Simulation summary

Crystal; Space group; Case; Functional; Calculated smallest direct gap [eV]; lab value
CdI2-type HfSe₂; -; -; HSE06@PBE; 2.281; smallest direct gap = 2.02 eV (1T, reflectivity)
TiGe; F-43m; -; r2SCAN; 0.458; -
ordered In₀.₅Ga₀.₅P₀.₅As₀.₅; P-4m2; -0.75% biaxial strain in the (001) plane; PBE0@PBE; 1.860; -
cubic CsPbF₃; -; -1.5% uniaxial strain along [001]; HSE06; 3.621; -
Sc₂InN₃; Immm; at 2 GPa; PBE; 1.632; -
cubic BaTiO₃; -; -; GW (G0W0 from PBE); 3.211; band gap = 3.41 eV (thermal gap from high-temperature equilibrium conductivity (above 600 C), conductivity minimum vs PO2)
Sb₂S₃; R-3m; -; GW (G0W0 from PBE); 0.403; Sb2S3 (Pnma): smallest direct gap = 1.72 eV (single crystal, direct, optical absorption)
hexagonal Ge2Sb2Te5; P-3m1; +2% uniaxial strain along [11-20]; GW (G0W0 from PBE); 0.322; unstrained Ge2Sb2Te5 (hexagonal, P-3m1): optical gap = 0.5 eV